Calculated properties

rhombohedral Bi<sub>3</sub>InTe<sub>6</sub> in No. 160
functional: r²SCAN+rVV10
energy of formation: -0.29 eV per atom

orthorhombic Ca<sub>2</sub>Si<sub>5</sub>N<sub>8</sub> in No. 31
functional: r²SCAN+U, at the ground state's structure
estimated depth of Ce³⁺'s 5d level below the conduction band: 1.07 eV

RbSc3Zr2N6 in P-3m1
functional: r2SCAN
shear modulus: 105 GPa
Young's modulus: 260 GPa

trigonal Ba<sub>6</sub>CaNi<sub>2</sub>W<sub>3</sub>O<sub>18</sub> in No. 164
functional: r²SCAN+U
calculated band gap: 3.53 eV

rhombohedral CsPt<sub>2</sub>Al<sub>2</sub> in No. 166
functional: r²SCAN+rVV10
density: 7.51 g/cm³
energy above competing phases: 410 meV/atom
cohesive energy: 4.57 eV/atom
states at Fermi level: 0.38 per eV per atom

Na2ZnP2O7 in P42/mnm
functional: r2SCAN
volume: 12.7 Å³ per atom
expt.: volume = 12.65 Å³/atom (diffraction)

monoclinic ReOsPt<sub>2</sub>Ag<sub>2</sub> in No. 10
functional: r2SCAN
energy of formation: -0.07 eV per atom

tetragonal MnCo<sub>3</sub>Al<sub>2</sub> in No. 123
functional: r2SCAN
largest atomic moment: 3.17 μB
magnetisation: 0.00 T
size of the spin polarisation at Fermi level: 0.00 %
lead of parallel spins over the best other order: -5 meV per magnetic atom

SiC in P-3m1
functional: r²SCAN+rVV10
net moment: 0.00 μB per atom

orthorhombic BaAg<sub>2</sub>SiO<sub>4</sub> in No. 23, (100)-oriented surface
functional: r2SCAN
surface energy: 0.59 J/m²

hexagonal ZrVC<sub>2</sub> in No. 194
functional: r2SCAN
net moment: 0.17 μB per atom

Mg3Se2S in Immm
functional: r²SCAN+rVV10
volume: 19.4 Å³ per atom

tetragonal MoGaAl in No. 141
functional: HSE06
calculated band gap: 0.00 eV

hexagonal AgHg<sub>2</sub> in No. 194
functional: r²SCAN+rVV10
calculated band gap: 0.00 eV

rhombohedral Ca<sub>2</sub>AlNbO<sub>6</sub> in No. 146
functional: HSE06
calculated band gap: 5.43 eV

monoclinic MgB<sub>2</sub>O<sub>4</sub> in No. 4
functional: HSE06
calculated least direct gap: 8.64 eV

Hf2GeTe2 in Pnma, (010) surface
functional: r²SCAN+D4
work function: 4.85 eV

Zr2In5Te2 in I4/mmm, no spin
functional: r²SCAN+rVV10
volume: 25.2 Å³ per atom

rhombohedral Na<sub>2</sub>MnPt<sub>3</sub> in No. 166, neutral vacant Mn site (VMn), Mn-rich
functional: r2SCAN
defect formation energy: 1.27 eV

monoclinic BiCu<sub>2</sub>SbS<sub>4</sub> in No. 8
functional: HSE06
calculated least direct gap: 1.61 eV

monoclinic Lu<sub>2</sub>CrO<sub>6</sub> in No. 15
functional: HSE06
calculated least direct gap: 2.05 eV

rhombohedral CsHf<sub>4</sub>ON<sub>5</sub> in No. 166, (0001)-oriented surface
functional: r²SCAN+rVV10
adsorption energy of H2O by the try's functional: -1.01 eV

monoclinic Pd<sub>3</sub>PtAs<sub>8</sub> in No. 4
functional: r²SCAN+rVV10
bulk modulus: 132 GPa

tetragonal BaAu<sub>2</sub>O<sub>4</sub> in No. 88
functional: DD-r²SCANH with spin-orbit coupling
excess of the least direct gap over the band gap by DD-r2SCANH: 0.00 eV

BaBi4Ti4O15 in Cc
functional: r2SCAN
energy of formation: -2.51 eV per atom

Sr2Nb2O7 in P41212
functional: r²SCAN+rVV10
remark: with most of the surface rearranged
mean surface energy of the equilibrium shape: 1.18 J/m²
share of the equilibrium shape on its main form of face: 42 %
flatness of the equilibrium shape: 1.06
elongation of the equilibrium shape: 1
sphericity of the equilibrium shape: 0.94
formation energy of a 5 nm particle: -3.050 eV per atom

NbV2O6 in P42/mnm, (110) surface
functional: r2SCAN
surface energy: 0.78 J/m²

cubic Cd<sub>4</sub>Zn<sub>4</sub>S<sub>7</sub> in No. 216
functional: r2SCAN
density: 4.81 g/cm³
energy above competing phases: 60 meV/atom
cohesive energy: 2.84 eV/atom

hexagonal Nb<sub>3</sub>C<sub>2</sub>As in No. 194, (10-10)-oriented surface
functional: r2SCAN
remark: on (10−10), O next to Nb, H to As
energy of H2O's fragments side by side in r2SCAN: -1.34 eV

monoclinic LiRhP<sub>2</sub>O<sub>7</sub> in No. 4
functional: r²SCAN+D4
volume: 11.5 Å³ per atom

inverse perovskite Ba<sub>3</sub>SiO
functional: r²SCAN+rVV10, from the elastic constants
longitudinal sound speed of a polycrystal: 3.84 km/s
shear sound speed of a polycrystal: 2.15 km/s
Debye temperature from the elastic constants: 229 K

tetragonal ordered BeTe<sub>0.5</sub>Se<sub>0.5</sub> in No. 122
functional: HSE06 with spin-orbit coupling where it matters, at 300 K
density-of-states mass of the holes in HSE06: 0.54 mₑ